DFT results

trigonal SnSrSO6 (space group #149) by GGA-PBEsol -> volume 12.8 Å³/atom
CaIr2SiPb (space group I4mm) by LAK -> volume 20.7 Å³/atom
Fr2CaZnI6 (space group P-3m1) by PET-MAD-S 1.6 (machine-learned potential) -> volume 43.5 Å³/atom
Mg3ZnO4 (space group Pmmm), at 4 GPa by PET-MAD-S 1.6 (machine-learned potential) -> volume 9.2 Å³/atom
Na3SeH (space group Pm-3m) by mBEEF -> volume 17.7 Å³/atom
rhombohedral ordered Ga0.6Al0.4As0.4Sb0.6 (space group #160) by GGA-PBEsol -> volume 26.2 Å³/atom
rhombohedral ordered MgS0.5Se0.5 (space group #166) by PET-OMAD-S+D3(BJ) (machine-learned potential) -> volume 18.1 Å³/atom
Ag3AuSe2 (space group R32), -2% uniaxial strain along [11-20] by r²SCAN -> volume 22.2 Å³/atom [observed: unstrained Ag3AuSe2 (I4132): volume 20.62 Å³/atom (diffraction)]